{"formula": "lanthanum orthotellurate (La2TeO6)", "sg": "P21", "xc": "r2SCAN meta-GGA", "volume [Å³ per atom]": 15.5}
{"formula": "HfTi4C4As", "sg": "P-6m2", "xc": "r2SCAN meta-GGA", "volume [Å³ per atom]": 11.8}
{"formula": "RaLaY4O8 (radium lanthanum yttrium oxide)", "sg": "Pmn21", "xc": "r2SCAN meta-GGA", "volume [Å³ per atom]": 15.3}
{"formula": "Hf2BN", "sg": "R-3m", "xc": "r2SCAN meta-GGA", "volume [Å³ per atom]": 12.4}
{"formula": "Rh-In-Al compound Rh4In3Al", "sg": "P2/m", "xc": "r2SCAN meta-GGA", "volume [Å³ per atom]": 15.7}
{"formula": "YHfTe4 (yttrium hafnium telluride)", "sg": "P2/m", "xc": "r2SCAN+rVV10", "volume [Å³ per atom]": 32.5}
{"formula": "Zr-Ag compound ZrAg3", "sg": "I4/mmm", "xc": "r2SCAN meta-GGA", "volume [Å³ per atom]": 18.4}
{"formula": "TiO(SO4)·H2O", "sg": "P212121", "xc": "r2SCAN meta-GGA", "volume [Å³ per atom]": 10.8}
{"formula": "Hf4Zr2Sn3N4", "sg": "P-6m2", "xc": "r2SCAN meta-GGA", "volume [Å³ per atom]": 15.9}
{"formula": "BaCuInS3 (barium copper indium sulfide)", "sg": "Cmcm", "xc": "r2SCAN+rVV10", "volume [Å³ per atom]": 21.8}
{"formula": "Ta4NbC5 (tantalum niobium carbide)", "sg": "P63/mmc", "xc": "r2SCAN meta-GGA", "volume [Å³ per atom]": 11.1}
{"formula": "Ni4GaN (nickel gallium nitride)", "sg": "Cmmm", "xc": "r2SCAN meta-GGA", "volume [Å³ per atom]": 10.4}
{"formula": "ZnMn2O3 (zinc manganese oxide)", "sg": "C2/m", "xc": "r2SCAN meta-GGA", "volume [Å³ per atom]": 10.4}
{"formula": "Ba2MnO3", "sg": "C2/c", "xc": "r2SCAN+U", "volume [Å³ per atom]": 17.8, "lab value": "Ba2MnO3 (Cc): volume 17.88 Å³/atom (diffraction)"}
{"formula": "K2NaAs", "sg": "P63/mmc", "xc": "HSE06 hybrid DFT", "volume [Å³ per atom]": 32.6}
{"formula": "double perovskite Ba2SmSbO6", "xc": "r2SCAN meta-GGA", "volume [Å³ per atom]": 15.6, "lab value": "volume 15.37 Å³/atom (diffraction)"}
{"formula": "B2 ZrRu", "xc": "r2SCAN meta-GGA", "volume [Å³ per atom]": 17.3, "lab value": "volume 17.21 Å³/atom (diffraction)"}
{"formula": "Sr2LaO3", "sg": "I4/mmm", "xc": "r2SCAN+rVV10", "volume [Å³ per atom]": 16.9}
{"formula": "GaZr2CS2", "sg": "P-3m1", "xc": "r2SCAN meta-GGA", "volume [Å³ per atom]": 17.3}
{"formula": "Li10RhIrPd8In12", "sg": "F-43m", "xc": "r2SCAN+rVV10", "volume [Å³ per atom]": 16.5}
{"formula": "Fe2PtGe (iron platinum germanide)", "sg": "P4/mmm", "xc": "r2SCAN meta-GGA", "volume [Å³ per atom]": 13.6}
{"formula": "Zn4In3GaAs4Te4", "sg": "P1", "xc": "r2SCAN+rVV10", "volume [Å³ per atom]": 27.4}
{"formula": "CsScZr2N4", "sg": "R-3m", "xc": "r2SCAN meta-GGA", "volume [Å³ per atom]": 14.5}
{"formula": "Ba4Lu3HO7I2", "sg": "Cmcm", "xc": "r2SCAN meta-GGA", "volume [Å³ per atom]": 20.9}